First-principles data

revPBE predicts that the (11-20) surface of Pb2SSe (R-3m) (4.3 Å film) (remark: doubtful: it includes the strain energy of another functional's geometry) has a surface energy of 0.1 J/m².
GGA-PBE predicts that a neutral H interstitial in Ga3Al2P4As (Cm) (30-atom cell) has a computed widest gap near the Fermi level of 1.019 eV and a computed gap between filled and empty levels of 0.000 eV.
In experiments on ScS (Fm-3m), the volume is 17.23 Å³/atom (diffraction). MACE-MPA-0 (machine-learned potential) predicts that rock-salt ScS (Fm-3m) has a volume of 18 Å³ per atom.
DFT-LDA predicts that a (10-10)-oriented MoAl5 surface (P6322) (12.7 Å film) (remark: doubtful: it includes the strain energy of another functional's geometry) has a surface energy of 2.2 J/m².
Experimentally, ZnTe (F-43m) has an electron affinity of 3.5 eV (approximate value). HSE06@PBE gives a (1 1 0)-oriented zinc-blende ZnTe surface (10.9 Å film) an electron affinity of 3.3 eV.
DFT-LDA gives a (1 0 1)-oriented LaMn2Ge2 surface (I4/mmm) (11.3 Å film) a density of states within about 0.2 eV of the Fermi level of 0.809 states/eV per atom, a spin polarisation near the Fermi level of -18.57 % and a largest spin moment on one atom of 2.684 μB.
DFT-LDA predicts that neutral antisite Na on the Nb sublattice (site 2 of 2) in NaLiNb2O6 (R3) (40-atom cell) has a net spin moment of the cell of 4 μB and a largest spin moment on one atom of 0.600 μB.
GFN1-xTB (tight binding) predicts that GeCSi10 (Cm) has a volume of 20 Å³ per atom.
GGA-PBE gives the (001) surface of HfZrO4 (P21/c) (10.7 Å film) (remark: doubtful: it includes the strain energy of another functional's geometry) a surface energy of 1.3 J/m².
DFT-LDA gives a (11-20)-oriented NaMoO2 surface (R-3m) (7.1 Å film) a density of states within about 0.2 eV of the Fermi level of 0.295 states/eV per atom.
DFT-LDA predicts that an ultrathin sheet of orpiment (As2S3) (P21/c) (1 layer) has an electron affinity of 3.9 eV.
LDA+U predicts that a sheet of VAsO5 (P-1) (1 layer) has an ionization potential of 8.8 eV.
SevenNet-0 (machine-learned potential) predicts that a sheet of Sc3Sb3Se2STe6 (remark: doubtful: the cell and its end members may not have kept one structure) has an energy of mixing from ScSbSeTe2 and ScSbSTe2 as such sheets of 0.282 meV/atom.
DFT-LDA gives a (11-20) thin film of ordered Ga0.5Al0.5As (about 8 Å thick ({110} on the underlying cubic axes), with Sb for the outermost As) an electron affinity of 4.3 eV.
GGA-PBE gives Pb substituting for Sb in α-Cs3Sb2Cl9 (P321) (1 in 4) (remark: doubtful: it includes the strain energy of another functional's geometry) a substitution energy of 0.3 eV.
rev-vdW-DF2 gives a sheet of Fe2SSe (P4mm) (2 layers) (remark: doubtful) a mean distance to the nearest neighbour of 2.194 Å, a height between the outermost atoms of 7.856 Å and a mean spacing of the layers of 5.242 Å.
LAK gives the (100) surface of GeSi5 (Imm2) (5.8 Å film, hydrogen-capped) an ionization potential of 5.1 eV.
GGA-PBE gives HfZrTiN3 (Imm2) a density of states within about 0.2 eV of the Fermi level of 0.376 states/eV per atom.
GGA-PBEsol gives a neutral P monovacancy in Al3PAs2 (P3m1) (under +1.2% of biaxial strain in the (0001) plane ({111} on the underlying cubic axes), 24-atom cell) (remark: doubtful: the moment doesn't fit the electron count, so bands are partly filled on this k-mesh) a computed widest gap near the Fermi level of 0.242 eV and a computed gap between filled and empty levels of 0.000 eV.
In experiments on Cu (Fm-3m), the mean surface energy is 1.65 J/m² (solid-vapour). WC gives a (0 0 1)-oriented fcc Cu surface (19.6 Å film) (remark: doubtful: it includes the strain energy of another functional's geometry) a surface energy of 1.8 J/m².
PET-OMat-S (machine-learned potential) predicts that a (1 0 0)-oriented orthorhombic TiNiSi surface (9.2 Å film) has a surface energy of 2.5 J/m².
HSE06@PBE predicts that SnGeSi6O16 (C2) has a computed band gap of 5.9 eV.
rSCAN gives the neutral C self-interstitial in 2H-SiC (36-atom cell, C-rich) (remark: doubtful: it includes the strain energy of another functional's geometry) a formation energy of 6.5 eV.
GGA-PBE gives substitutional Co on the Li site (site 1 of 3) in Li4H3O3Br (P21/m) (12.5% Co) a lattice constant a of 5.397 Å, a lattice constant b of 7.665 Å, a lattice constant c of 6.583 Å, a mean distance from the doped site to its 3 nearest neighbours of 2.148 Å and a change in volume per atom of -0.067 %.